Simulation summary

MgHfCu (P4/nmm, No. 129) was studied in PBE, where its density equals 7.95 g/cm³, its energy above competing phases equals 3 meV/atom, its cohesive energy equals 3.95 eV/atom and its states at Fermi level equals 0.34 per eV per atom. Gd₂PtAl₆Si₄ (R3̄m, No. 166) was studied in r2SCAN, where its volume equals 20 Å³ per atom. In the lab, it shows a volume of 19.64 Å³/atom (293 K, diffraction). La₄N₂S₃ (Pnnm, No. 58) was studied in r2SCAN, where its energy of formation equals -2.2 eV per atom. Mg₂FeWO₆ (R3, No. 146) was studied in PBE, where its calculated least direct gap equals 0.40 eV. Within r2SCAN, BaFe₂O₂S₂ (Fmmm, No. 69) is found to have a density of 3.78 g/cm³, an energy above competing phases of 118 meV/atom and a cohesive energy of 4.87 eV/atom. Li₂Y₂CdTe₅ (P3m1, No. 156) was studied in HSE06, where its energy of formation equals -1.3 eV per atom. YRh2GaB (Cmcm) was studied in r2SCAN, where its density equals 7.74 g/cm³, its cohesive energy equals 5.58 eV/atom and its states at Fermi level equals 0.46 per eV per atom. Within r2SCAN+rVV10, Cs₂PtCl₂F₄ (I4/mmm, No. 139) is found to have a bulk modulus of 21 GPa. Gd2O2Te (I4/mmm) was studied in PBE, where its energy of formation equals -2.9 eV per atom. Within r2SCAN+rVV10, ordered Mg₀.₅Cd₀.₅S (Pmc2₁, No. 26) is found to have a density of 3.51 g/cm³, an energy above competing phases of 26 meV/atom and a cohesive energy of 3.54 eV/atom. gamma-TiCu was studied in PBE, where its density equals 6.41 g/cm³, its energy above competing phases equals -11 meV/atom, its cohesive energy equals 4.55 eV/atom and its states at Fermi level equals 0.63 per eV per atom. In the lab, TiCu (amorphous) shows a density of 6.25 g/cm³. Ba₂PbUO₆ (Fm3̄m, No. 225) was studied in r2SCAN, where its calculated band gap equals 1.2 eV.